Q: What does GGA-PBEsol give for Li2Ca2SbBi (P-6m2) (remark: doubtful: the gap is so narrow that the bands may be crossed or inverted)?
A: The theoretical Eg^dir is 0.642 eV.

Q: What does DSH give for BaBeAsH (P3m1)?
A: The theoretical Eg^dir is 2.878 eV.

Q: What does rev-vdW-DF2 give for N3SO2F (Cc) (at 1.5 GPa)?
A: The theoretical Eg^dir is 4.503 eV.

Q: What does GGA-PBEsol give for LaLu3O4F4 (Imm2)?
A: The theoretical Eg^dir is 2.628 eV.

Task: estimate the BLYP result for KRbI2O6 (Pm).
Answer: theoretical Eg^dir 2.828 eV

Q: What does HSE give for In2ZrCl6 (P-3m1)?
A: The theoretical Eg^dir is 3.824 eV.

Q: What does GGA-PBEsol give for ScInAl2N4 (C2/m) (P = 4 GPa)?
A: The theoretical Eg^dir is 2.061 eV.

Q: What does LDA give for GaBr2I (P-1) (P = 6 GPa)?
A: The theoretical Eg^dir is 1.880 eV.

Q: What does DD-r²SCANH give for Ba2CaO3 (Immm)?
A: The theoretical Eg^dir is 4.351 eV.

Q: What does HSE give for BeHgS2 (I-42d)?
A: The theoretical Eg^dir is 2.527 eV and the harmonic mean of the directional hole effective masses is 0.580 m_e.

Experiment gives AlN (F-43m) a smallest direct gap of 5.93 eV (film, spectroscopic ellipsometry).
Task: estimate the rSCAN result for AlN (F-43m) (-1.5% [111] uniaxial strain, lateral dimensions fixed).
Answer: theoretical Eg^dir 4.977 eV

Q: What does GGA-PBEsol give for Ca2Zn3Se4Te (Imm2)?
A: The theoretical Eg^dir is 1.038 eV.

Task: estimate the r²SCAN result for H4SnNBr3 (R3).
Answer: theoretical Eg^dir 2.544 eV

Q: What does CAM-B3LYP give for LiLuC2O6 (R-3) (uniaxial strain ∥ [0001]: +1.6%)?
A: The theoretical Eg^dir is 10.49 eV.

Task: estimate the GW (G₀W₀@PBE) result for Al3BP4 (Pmm2).
Answer: theoretical Eg^dir 1.752 eV

When unstrained SiO2 (P42/mnm) is measured, the optical gap is 8.75 eV (single crystal, 290 K, optical absorption threshold).
Task: estimate the HSE result for β-cristobalite SiO2 (I-42d) ([110]–[001] shear strain: +3%).
Answer: theoretical Eg^dir 7.551 eV, strain energy Es 1.158 meV atom⁻¹ and shear stress 0.847 GPa

Task: estimate the GGA-PBEsol result for SrAlGaB2O7 (R3) (biaxial ε∥ = -1.5%, (0001) plane).
Answer: theoretical Eg^dir 4.397 eV

Q: What does HSE give for Mg3Hg3S4Te2 (P3m1)?
A: The theoretical Eg^dir is 0.528 eV and the harmonic mean of the directional hole effective masses is 0.421 m_e.

Q: What does HSE give for CuHg2InTe4 (Cm)?
A: The theoretical Eg^dir is 0.426 eV.

When MgSe (zincblende, F-43m) is measured, the band gap is 4.0 eV.
Task: estimate the HSE result for MgSe (R3m).
Answer: theoretical Eg^dir 3.654 eV

Task: estimate the HSE result for Pb3GeS4 (R-3m).
Answer: theoretical Eg^dir 0.658 eV

Task: estimate the HSE result for ScGaN2 (P4/nmm).
Answer: theoretical Eg^dir 1.500 eV

Q: What does HSE12s give for Mg3Zn2Se2Te3 (Imm2)?
A: The theoretical Eg^dir is 2.658 eV.

Task: estimate the HSE result for Al4NPAs2 (Pm).
Answer: theoretical Eg^dir 0.427 eV